Calculated properties

Mo7(AsF6)F42 (Immm)
functional: HSE06+D3
remark: the magnetic order is undecided
net moment: 0.02 μB/atom

wurtzite-derived Zn2PN3
functional: evGW0
theoretical band gap: 4.71 eV
measured: band gap = 3.8 eV (powder, 295 K, diffuse reflectance)

Ti4TaIr(103) surface (P4/mmm)
functional: r2SCAN
work function: 4.52 eV

Pb15NiS48 (P1)
functional: r²SCAN+rVV10
net moment: 0.00 μB/atom

CuI3 (P2/c)
functional: r²SCAN+rVV10
net moment: 0.00 μB/atom

ordered SiTe0.875Se0.125 (R3m)
functional: r²SCAN+rVV10
energy of formation: 0.22 eV/atom

ScPd6Bi (Fm-3m), neutral palladium vacancy
functional: r2SCAN
change of the net moment by a vacancy: 0.00 μB

Ag2HgSiSe3S(11-1) surface (Cm)
functional: r2SCAN
remark: perhaps lowered by a distortion
surface energy: 0.28 J/m2